Simulation summary

compound & space group & case & functional & remark & result & measured \\
\hline
MnAu$_2$Ag$_6$ & P$\bar{1}$ & +2% uniaxial strain parallel to [100] & PBEsol & - & lattice parameter along the a axis 4.077 Å; b-axis lattice constant 6.277 Å; cell length c 6.470 Å; crystal density 12.23 g cm⁻³; average nearest-neighbour interatomic distance 2.814 Å; minimum distance from Au to its nearest neighbors 2.800 Å & - \\
Hf$_2$NbSnS$_8$ & P2/m & - & r2SCAN+D3(BJ) & - & lattice parameter along the a axis 5.867 Å; b-axis lattice constant 3.561 Å; cell length c 12.53 Å; crystal density 5.236 g cm⁻³; average nearest-neighbour interatomic distance 2.507 Å; cell angle beta (conventional cell) 90.04 deg & - \\
Si$_2$GeC$_3$ & Cm & -1.6% biaxial strain parallel to (100) & r2SCAN & - & lattice parameter along the a axis 31.28 Å; b-axis lattice constant 3.078 Å; cell length c 5.329 Å; crystal density 4.331 g cm⁻³; average nearest-neighbour interatomic distance 1.882 Å; minimum distance from Ge to its nearest neighbors 1.913 Å & - \\
Ba2Mg4GaSn3 & P-4m2 & - & r2SCAN & - & lattice parameter along the a axis 4.826 Å; cell length c 12.19 Å; crystal density 4.665 g cm⁻³; average nearest-neighbour interatomic distance 3.041 Å; minimum distance from Ga to its nearest neighbors 2.881 Å; longest Ga bond length in the first coordination shell 2.881 Å & - \\
NbMoSeTe$_3$ & P$\bar{6}$m2 & - & r2SCAN+rVV10 & - & lattice parameter along the a axis 3.560 Å; cell length c 27.48 Å; crystal density 7.165 g cm⁻³; average nearest-neighbour interatomic distance 2.713 Å; minimum distance from Nb to its nearest neighbors 2.624 Å; longest Nb bond length in the first coordination shell 2.780 Å & - \\
KBe2F5 & C2 & -0.5% uniaxial strain along [001] & HSE06 & - & lattice parameter along the a axis 8.074 Å; b-axis lattice constant 4.505 Å; cell length c 6.043 Å; crystal density 2.304 g cm⁻³; average nearest-neighbour interatomic distance 1.673 Å; minimum distance from F to its nearest neighbors 1.489 Å & - \\
Nb2Co3Al3 & P4mm & - & r2SCAN & - & lattice parameter along the a axis 3.814 Å; cell length c 7.494 Å; crystal density 6.756 g cm⁻³; average nearest-neighbour interatomic distance 2.557 Å; minimum distance from Co to its nearest neighbors 2.460 Å; longest Co bond length in the first coordination shell 2.749 Å & - \\
UAg$_2$Si$_2$ & P4/nmm & - & PBEsol & doubtful & lattice parameter along the a axis 4.154 Å; cell length c 10.49 Å & - \\
Ti$_2$Rh & I4/mmm & - & r2SCAN & - & lattice parameter along the a axis 3.049 Å; cell length c 9.810 Å; crystal density 7.232 g cm⁻³; average nearest-neighbour interatomic distance 2.676 Å; minimum distance from Ti to its nearest neighbors 2.676 Å; longest Ti bond length in the first coordination shell 3.320 Å & a = 3.078, c = 9.882 Å (MoSi2 type); Ti2Rh (phase not stated): density = 6.76 g/cm³ \\
Zr$_2$FeSi$_3$ & P6$_3$/mmc & - & r2SCAN & - & lattice parameter along the a axis 5.096 Å; cell length c 7.738 Å; crystal density 6.154 g cm⁻³; average nearest-neighbour interatomic distance 2.562 Å & - \\
PbIrF$_6$ & R$\bar{3}$ & - & r2SCAN & - & lattice parameter along the a axis 5.299 Å; cell length c 15.42 Å; crystal density 6.819 g cm⁻³; average nearest-neighbour interatomic distance 2.018 Å & - \\
La$_4$AgS$_7$ & C2/m & -1.2% biaxial strain parallel to (010) & r2SCAN & - & lattice parameter along the a axis 15.18 Å; b-axis lattice constant 4.940 Å; cell length c 10.58 Å; crystal density 4.936 g cm⁻³; average nearest-neighbour interatomic distance 2.679 Å; minimum distance from La to its nearest neighbors 2.743 Å & - \\
C$_{12}$H$_{12}$O$_4$ & C2/m & at 3 gigapascals & r2SCAN+D3(BJ) & - & lattice parameter along the a axis 11.92 Å; b-axis lattice constant 5.851 Å; cell length c 6.028 Å; crystal density 1.740 g cm⁻³; average nearest-neighbour interatomic distance 1.146 Å; minimum distance from H to its nearest neighbors 1.078 Å & C12H12O4 (C2/m): a = 13.58, b = 6.437, c = 5.895 Å (single crystal, 293 K, single-crystal X-ray diffraction, on the paper's own axes) \\
WMn$_4$Al & F$\bar{4}$3m & - & PBEsol & - & lattice parameter along the a axis 6.573 Å; crystal density 10.07 g cm⁻³; average nearest-neighbour interatomic distance 2.442 Å & - \\
Ca3GeO & Imma & +1% uniaxial strain along [100] & HSE06 & - & lattice parameter along the a axis 6.733 Å; b-axis lattice constant 9.414 Å; cell length c 6.676 Å; crystal density 3.279 g cm⁻³; average nearest-neighbour interatomic distance 2.519 Å; minimum distance from Ca to its nearest neighbors 2.365 Å & Ca3GeO (Imma): a = 6.676, b = 9.441, c = 6.676 Å (single crystal, 100 K, single-crystal XRD, on the paper's own axes) \\
La$_3$FeAl$_2$O$_9$ & Cmmm & +1.6% uniaxial strain parallel to [010] & r2SCAN & - & lattice parameter along the a axis 5.396 Å; b-axis lattice constant 16.50 Å; cell length c 3.818 Å; crystal density 6.549 g cm⁻³; average nearest-neighbour interatomic distance 2.050 Å; minimum distance from La to its nearest neighbors 2.667 Å & - \\
Ni$_3$S & C2/m & at 5 gigapascals & r2SCAN & - & lattice parameter along the a axis 7.843 Å; b-axis lattice constant 3.465 Å; cell length c 6.863 Å; crystal density 7.616 g cm⁻³; average nearest-neighbour interatomic distance 2.184 Å; minimum distance from Ni to its nearest neighbors 2.156 Å & - \\
Ta$_2$CrFeRu$_2$ & C2/m & +4.5% uniaxial strain parallel to [100] & r2SCAN & doubtful & lattice parameter along the a axis 8.803 Å; b-axis lattice constant 5.124 Å; cell length c 4.836 Å; crystal density 12.53 g cm⁻³; average nearest-neighbour interatomic distance 2.580 Å; minimum distance from Ta to its nearest neighbors 2.836 Å & - \\
Pd$_3$Sb$_4$ & C2/m & at 7.5 gigapascals & PBEsol & - & lattice parameter along the a axis 12.45 Å; b-axis lattice constant 4.145 Å; cell length c 5.605 Å; crystal density 9.677 g cm⁻³; average nearest-neighbour interatomic distance 2.662 Å; average distance from the Pd site to its first coordination shell 2.783 Å & - \\
Sr2Zn3Ga4Si & P-4m2 & +1.6% biaxial strain in the (001) plane & r2SCAN & - & lattice parameter along the a axis 4.389 Å; cell length c 10.64 Å; crystal density 5.496 g cm⁻³; average nearest-neighbour interatomic distance 2.718 Å; minimum distance from Ga to its nearest neighbors 2.522 Å; longest Ga bond length in the first coordination shell 2.604 Å & - \\
RuCoNiCu$_2$Al$_5$ & Amm2 & -3.6% uniaxial strain parallel to [001] & PBEsol & - & lattice parameter along the a axis 3.042 Å; b-axis lattice constant 4.069 Å; cell length c 19.68 Å; crystal density 6.552 g cm⁻³; average nearest-neighbour interatomic distance 2.467 Å; minimum distance from Co to its nearest neighbors 2.414 Å & - \\
In$_5$N$_3$As$_2$ & R3m & - & r2SCAN & - & lattice parameter along the a axis 3.809 Å; cell length c 48.07 Å; crystal density 6.316 g cm⁻³; average nearest-neighbour interatomic distance 2.286 Å & - \\
K$_2$Sb$_2$SSe$_3$ & P1 & at 2 gigapascals & HSE06 & - & lattice parameter along the a axis 6.257 Å; b-axis lattice constant 6.375 Å; cell length c 7.023 Å; crystal density 4.109 g cm⁻³; average nearest-neighbour interatomic distance 2.677 Å; minimum distance from Sb to its nearest neighbors 2.420 Å & - \\
C$_6$H$_2$Cl$_2$O$_4$ & P2$_1$/c & - & HSE06+D3 & - & lattice parameter along the a axis 7.631 Å; b-axis lattice constant 5.448 Å; cell length c 10.41 Å; crystal density 1.949 g cm⁻³; average nearest-neighbour interatomic distance 1.255 Å; cell angle beta (conventional cell) 124.7 deg & a = 7.534 Å (single crystal, 100 K, single-crystal X-ray diffraction, on the paper's own axes) \\